Computed values

Crystal; Space group; Functional; Result; experiment
Bi₂O₂Te; I4/mmm, No. 139; LDA; "density 9.863 g/cm³; mean distance to the nearest neighbour 2.532 Å; lattice constant a 3.942 Å; lattice constant c 12.52 Å; mean distance from the Te site to its 20 nearest neighbours 3.618 Å"; a = 3.98, c = 12.7 Å (tetragonal layered)
MnCo7; Cmm2; PBE; "density 8.758 g/cm³; mean distance to the nearest neighbour 2.467 Å; lattice constant a 4.970 Å; lattice constant b 8.211 Å; lattice constant c 4.343 Å; mean distance from the Mn site to its 12 nearest neighbours 2.513 Å"; -